Calculations on tetragonal Cr5Ge3 (I4/mcm) with rev-vdW-DF2 yield a spin moment of Cr of 0.71 μB. With optB88-vdW, we obtain for spinel mercury chromium selenide a spin moment of Cr of 2.86 μB. As measured, it has an ordered moment of 3 μB (for Cr, 2 K, saturation magnetization per Cr ion). With AM05, we obtain for orthorhombic MgCr2O4 (magnesium chromite) (Cmcm) a spin moment of Cr of 2.20 μB. In experiments on MgCr2O4 (phase not stated), the ordered moment is 2.63 μB (for Cr, 4.2 K). With LDA, we obtain for rhombohedral PdCrO2 (R-3m) a spin moment of Cr of 1.89 μB. In experiments on it, the ordered moment is 2.2 μB (delafossite, single crystal, for Cr, 2 K, single-crystal neutron diffraction). Calculations on rutile chromium dioxide with PBE+U yield a spin moment of Cr of 1.99 μB. With revTPSS, we obtain for hexagonal chromium monohydride a spin moment of Cr of 0.00 μB. With r2SCAN, we obtain for CrBr3 (R-3) a spin moment of Cr of 2.86 μB. Experimentally, it has an ordered moment of 2.83 μB (rhombohedral BiI3 type, for Cr, polarized neutron diffraction). With vdW-DF3-opt2, we obtain for eskolaite (chromia) a spin moment of Cr of 2.17 μB. Experiment gives it an ordered moment of 2.76 μB (corundum, for Cr, extrapolated to 0 K). Calculations on rhombohedral CrF3 (chromium(III) fluoride) (R-3c) with rVV10 yield a spin moment of Cr of 2.31 μB. When CrF3 (R-3c) is measured, the ordered moment is 3 μB (rhombohedral VF3 type, for Cr, neutron diffraction). Calculations on rhombohedral Cr2(SO4)3 (chromium(III) sulfate) (R-3) with PBE+U yield a spin moment of Cr of 2.46 μB. With LDA, we obtain for monoclinic CrS (chromium(II) sulfide) (C2/c) a spin moment of Cr of 1.32 μB. Experiment gives it an ordered moment of 3.4 μB (monoclinic, for Cr, neutron diffraction). Calculations on orthorhombic Cr2SiO4 (chromium(II) orthosilicate) (Fddd) with B3LYP yield a spin moment of Cr of 2.99 μB.